Calculated properties

compound  space group  system  functional  remark  result  lab value
trigonal AlGa₅P₄As₂  P3m1  -  GGA-PBE  -  lattice constant a 3.948 Å; lattice constant c 19.64 Å; density 4.068 g/cm³; mean distance to the nearest neighbour 2.375 Å; shortest distance from Al to its first shell of neighbours 2.421 Å; longest distance from Al to its first shell of neighbours 2.533 Å  -
rhombohedral WLa₂S₆  R3̄  external pressure of 4.5 GPa  WC  doubtful  density of states within about 0.2 eV of the Fermi level 0.233 states/eV per atom  -
monoclinic SnBaK₂O₄  C2/m  +1.2% isotropic strain within the (100) plane  SevenNet-l3i5+D3(BJ) (machine-learned potential)  -  energy relative to the unstrained cell 2.302 meV/atom; mean in-plane stress, positive in tension 1.736 GPa  -
tetragonal HfGeO₄  P4̄2₁m  -  GGA-PBEsol  doubtful  lattice constant c 6.156 Å; mean distance from the Hf site to its 6 nearest neighbours 2.074 Å  -
trigonal ordered AlTe₀.₂₅Se₀.₅S₀.₂₅  P3m1  -  vdW-DF-cx  -  volume 25.4 Å³ per atom  -
Ru2CoAgAl4  R-3m  -  GGA-PBE  -  density of states within about 0.2 eV of the Fermi level 0.423 states/eV per atom  -
Nb4AsP3  C2  +3% uniaxial strain along [010]  BLYP  -  theoretical band gap 0.00 eV  -
tetragonal V₄TiSi₃  I4/mcm  +3% isotropic strain within the (001) plane  GGA-PBEsol  doubtful: the average over energy may be far from the value at the Fermi level itself, and can even change the other way  density of states within about 0.4 eV of the Fermi level 0.852 states/eV per atom  -
PbSn₃O₄  -  2D sheet, uniaxial strain of +1.6% in the sheet plane, transverse to the shortest primitive vector  HSE06@PBE  -  theoretical smallest direct gap 3.660 eV  -
tetragonal NiBaS₂  P4/nmm  -1% [001] uniaxial strain  GGA-PBE  -  lattice constant a 4.428 Å; lattice constant c 8.894 Å; density 4.954 g/cm³; mean distance to the nearest neighbour 2.521 Å; shortest distance from Ni to its first shell of neighbours 2.297 Å; longest distance from Ni to its first shell of neighbours 2.339 Å  unstrained NiBaS2 (P4/nmm): a = 4.43, c = 8.893 Å (diffraction); unstrained NiBaS2 (tetragonal, P4/nmm): density = 4.93 g/cm³ (single crystal, from cell volume, X-ray)
orthorhombic Ni₂ZnO₄  Imma  -  GGA-PBE  -  energy of formation -1.03 eV per atom  -
trigonal TiHf₂N₃  P3̄m1  (0001) biaxial strain, ε∥ = -4.5%, ε⊥ = 0  GGA-PBE  -  density of states within about 0.2 eV of the Fermi level 0.298 states/eV per atom  -
trigonal PbSnSi  P3m1  -  PET-MAD-S 1.6 (machine-learned potential)  doubtful: it relaxed to a cell whose proportions differ from the given one's by over 8%  bulk modulus 45 GPa  -
HfZr7N8  I4/mmm  -1% uniaxial strain along [100]  GGA-PBE  -  volume 12.0 Å³ per atom  -
tetragonal NbVO₄  I4̄m2  ↑↓↑↓ spin stacking of (110) planes  PBE+rVV10L  -  largest spin moment on one atom 1.393 μB  -
rhombohedral FeRuBi₂O₆  R3  -1.5% isotropic strain within the (0001) plane  GGA-PBEsol  -  volume 12.1 Å³ per atom  -
Heusler AlFe₂Mn  Fm3̄m  -  DFT-LDA  not the ground state; doubtful  density of states within about 0.2 eV of the Fermi level 0.626 states/eV per atom; spin polarisation near the Fermi level 85.61 %  -
orthorhombic Ir₅Re₃  Pmm2  -  MACE-MPA-0 (machine-learned potential)  without LO-TO splitting  top optical phonon 180 cm⁻¹  -
cubic ZnFe₅O₈  F4̄3m  +1% axial strain along [111] at fixed cross-section  GGA-PBEsol  not the ground state  density of states within about 0.4 eV of the Fermi level 0.761 states/eV per atom; spin polarisation near the Fermi level -94.34 %; largest spin moment on one atom 3.378 μB; energy relative to the unstrained cell 0.679 meV/atom; uniaxial stress, positive in tension 2.765 GPa  -
Fe3CoPd4Ni4  Pmm2  +1.6% biaxial strain in the (001) plane, other dimensions held  MACE-MPA-0 (machine-learned potential)  -  energy relative to the unstrained cell 7.750 meV/atom; mean in-plane stress, positive in tension 5.788 GPa  -
Pd4B3  C2/c  -  r2SCAN meta-GGA  -  density of states within about 0.4 eV of the Fermi level 0.303 states/eV per atom  -
beta-GaSe  P6₃/mmc  -  PBE+D3(BJ)  -  density 5.007 g/cm³; mean distance to the nearest neighbour 2.467 Å; lattice constant a 3.777 Å; lattice constant c 15.97 Å; mean distance from the Se site to its 3 nearest neighbours 2.482 Å  density = 5.03 g/cm³ (hexagonal), a = 3.755 Å (β (GaS type), β assignment uncertain)
rhombohedral In₆AgAu  R3̄m  -  GGA-PBE  -  energy of formation 0.00 eV per atom  -
BeZn2S2Se  Imm2  -  PET-MAD-S 1.6 (machine-learned potential)  -  energy of formation -1.03 eV per atom  -